compound & space group & case & method & remark & result & measured \\
\hline
Li₃As (trilithium arsenide) & No. 223 & same cell size and shape as Li₃P & sX-LDA & - & computed lowest direct bandgap 1.138 eV & - \\
Zr₅In & No. 189 & - & r2SCAN & - & volume per atom 23 Å^3/atom & - \\
alpha-V2O5 & Pmmn & +3% biaxial strain in the (100) plane & r2SCAN & without LO-TO splitting & maximum zone-center phonon frequency (no LO-TO splitting) 1059 cm⁻¹ & unstrained V2O5 (layered V2O5 (PDF 41-1426), Pmmn): highest zone-centre phonon 996 cm⁻¹ (powder, operando Raman spectroscopy) \\
WPt₅ & No. 189 & - & WC & - & volume per atom 15 Å^3/atom & - \\
TiRh₂ & No. 65 & (001) biaxial strain, ε_∥ = +1%, ε_⊥ = 0 & HSE06 & - & lowest zone-centre optic mode frequency (negative when imaginary) 91.00 cm⁻¹ & - \\
AgBF₄ (silver fluoborate) & No. 63 & - & r2SCAN+D3(BJ)-ATM & - & formation energy -2.5 eV per atom & - \\
In₃GaP₄ & No. 115 & - & PET-OMAD-S (machine-learned potential) & - & lowest zone-centre optic mode frequency (negative when imaginary) 59.72 cm⁻¹ & - \\
RuNi₂Cu & No. 187 & -0.75% axial strain in the [1-100] direction & PBEsol & - & bulk resistivity at room temperature 9 μΩ·cm & - \\
SiGe₉ & No. 119 & +1.6% strain along the [110] axis, no transverse cell relaxation & HSE06 & - & computed band gap E_g 0.8 eV & - \\
GaAl₅P₅As & No. 8 & - & SCAN+rVV10 & - & computed lowest direct bandgap 2.104 eV & - \\
TiRu₇ & No. 42 & - & r2SCAN & - & electron-phonon coupling constant λ 0.671; electron mean free path at 300 K 3.762 nm & - \\
TiNiSi-type TiPtGe & - & - & PBEsol & - & volume per atom 15 Å^3/atom & - \\
TaZrCN & No. 186 & same cell size and shape as TaNbCN & r2SCAN & - & N(E) within ~0.2 eV of E_F 0.238 states/eV per atom & - \\
MgZnO₂ & No. 115 & - & QSGW & - & computed band gap E_g 5.6 eV & MgZnO2 (alloy, P63mc): band gap 4.5 eV (film) \\
low quartz (silicon(IV) oxide) & - & - & LDA & - & volume per atom 12 Å^3/atom & volume 12.54 Å³/atom (diffraction) \\
WV₂ & No. 227 & - & vdW-DF2 & - & N(E) within ~0.2 eV of E_F 0.579 states/eV per atom & - \\
La₂Ag₄ZnIn₃ & No. 38 & - & r2SCAN & - & volume per atom 24 Å^3/atom & - \\
YAl & Pm-3m & - & vdW-DF-C09 & - & formation energy -0.5 eV per atom & - \\
BaHfAs₂O₈ & No. 12 & - & PBEsol & without LO-TO splitting & maximum zone-center phonon frequency (no LO-TO splitting) 931 cm⁻¹ & - \\
Zn₃Si₂GeP₆ & No. 5 & - & PET-MAD-S 1.6+D3(BJ) (machine-learned potential) & - & aggregate shear-wave velocity V_S 3.705 km/s; Debye temperature from elastic constants 459.1 K & - \\
MgCdO₂ & No. 160 & - & PBEsol & - & electron band mass 0.18 m₀ & - \\
Au3Cd & Pm-3m & - & r2SCAN & - & bulk resistivity at room temperature 6 μΩ·cm & - \\
KTe & Pbam & - & HSE06 & - & computed band gap E_g 1.5 eV & - \\
YGe₃ & No. 63 & -2% axial strain in the [010] direction & r2SCAN & - & lowest zone-centre optic mode frequency (negative when imaginary) 53.17 cm⁻¹ & - \\